Computed values

tetragonal barium zirconium nitride BaZrN2 (I-42d)
functional: DFT-HSE06
calculated energy band gap: 3.2 eV
experiment: BaZrN2 (P4/nmm): band gap 1.97 eV (polycrystal, optical absorption edge)

orthorhombic Al4AsBi3 (Pmm2), same cell size and shape as Al4AsSb3
functional: DFT-HSE06
calculated energy band gap: 0.7 eV

Ca4SeTe3 (Cmmm), +3% uniaxial strain along [010], other dimensions held
functional: DFT-HSE06
calculated energy band gap: 2.4 eV

trigonal ordered WZrS3.5Se0.5 (P3m1)
functional: DFT-r2SCAN
calculated energy band gap: 0.0 eV